Simulation summary

cubic CsEuCl3 | r2SCAN+rVV10 | theoretical smallest valence-to-conduction band separation at the same k-point 1.01 eV [lab value: CsEuCl3 (P4/mbm): optical gap 2.91 eV (powder, diffuse reflectance)]
CsKSn2 [C2/c] | HSE06 | theoretical smallest valence-to-conduction band separation at the same k-point 1.43 eV
WCl3 [R-3, #148] | r2SCAN+rVV10 | theoretical smallest valence-to-conduction band separation at the same k-point 2.16 eV
Ba2TeCl3 [P1] | HSE06 | theoretical smallest valence-to-conduction band separation at the same k-point 2.50 eV
ordered KI0.8Br0.2 [C2/m, #12] | r2SCAN+rVV10 | theoretical smallest valence-to-conduction band separation at the same k-point 4.51 eV
Cs2AgAuCl6 [P-1, #2] | HSE06 | theoretical smallest valence-to-conduction band separation at the same k-point 2.14 eV
Hg2PBrCl [C2/m, #12] | HSE06 | theoretical smallest valence-to-conduction band separation at the same k-point 2.80 eV
K2MgSbI [P63/mmc, #194] | HSE06 | theoretical smallest valence-to-conduction band separation at the same k-point 2.03 eV
Cs2SnGeBr6 [Fm-3m, #225] | HSE06 | theoretical smallest valence-to-conduction band separation at the same k-point 0.78 eV [lab value: Cs2SnGeBr6 (alloy, Pm-3m): band gap 1.9 eV (diffuse reflectance)]
CaCuP [P63/mmc, #194] | HSE06 | theoretical smallest valence-to-conduction band separation at the same k-point 1.52 eV | D_calc 4.01 g/cm3 | energy relative to the most stable decomposition products -143 meV/atom
KF·2H2O [P4mm, #99] | r2SCAN+rVV10 | theoretical smallest valence-to-conduction band separation at the same k-point 6.66 eV
SbTe4SI3 [P21/m, #11] | HSE06 | theoretical smallest valence-to-conduction band separation at the same k-point 1.35 eV
ScUO4 [P2/c, #13] | HSE06 | theoretical smallest valence-to-conduction band separation at the same k-point 3.48 eV
KTlBr2 [R-3m, #166] | HSE06 | theoretical smallest valence-to-conduction band separation at the same k-point 4.11 eV
BeV2O6 [C2/c, #15] | HSE06 | theoretical smallest valence-to-conduction band separation at the same k-point 4.25 eV
Ca3Fe2O5 [Imm2] | r2SCAN+U | theoretical smallest valence-to-conduction band separation at the same k-point 2.19 eV
CsKH2 [I41/amd] | HSE06 | theoretical smallest valence-to-conduction band separation at the same k-point 3.65 eV
IrSbSe [Pca21] | HSE06 | theoretical smallest valence-to-conduction band separation at the same k-point 1.99 eV
BeP2O4F4 [I-42d, #122] | HSE06 | theoretical smallest valence-to-conduction band separation at the same k-point 8.30 eV
Cs10Fe2O3Te5 [P-3m1, #164] | r2SCAN+rVV10 | theoretical smallest valence-to-conduction band separation at the same k-point 2.29 eV
CsNa2BeCl5 [I4/mcm, #140] | HSE06 | theoretical smallest valence-to-conduction band separation at the same k-point 6.01 eV
CsPCl6 [R-3m, #166] | r2SCAN | theoretical smallest valence-to-conduction band separation at the same k-point 1.63 eV
Ba2CrPuO6 [Fm-3m, #225] | r2SCAN+U | theoretical smallest valence-to-conduction band separation at the same k-point 1.03 eV
Mn2GeSe4 [P-42m, #111] | r2SCAN | theoretical smallest valence-to-conduction band separation at the same k-point 1.14 eV
Ba2LuO3Cl [P4/nmm, #129] | HSE06 | theoretical smallest valence-to-conduction band separation at the same k-point 4.86 eV
AgRhS2 [R-3m, #166] | HSE06 | theoretical smallest valence-to-conduction band separation at the same k-point 2.13 eV
Th2BrCl7 [Imm2] | HSE06 | theoretical smallest valence-to-conduction band separation at the same k-point 2.56 eV
CaTeO3 [P63mc, #186] | PBE | theoretical smallest valence-to-conduction band separation at the same k-point 4.26 eV
RbPO3 [Pnma, #62] | HSE06 | theoretical smallest valence-to-conduction band separation at the same k-point 6.58 eV | D_calc 2.99 g/cm3 | energy relative to the most stable decomposition products 9 meV/atom
BaNbO(IO3)5 [Cc, #9] | HSE06 | theoretical smallest valence-to-conduction band separation at the same k-point 4.26 eV [lab value: band gap 3.64 eV]
BaPbBr4 [Pmn21, #31] | HSE06 | theoretical smallest valence-to-conduction band separation at the same k-point 4.09 eV
PNH2Br3 [P1, #1] | r2SCAN+D4 | theoretical smallest valence-to-conduction band separation at the same k-point 2.09 eV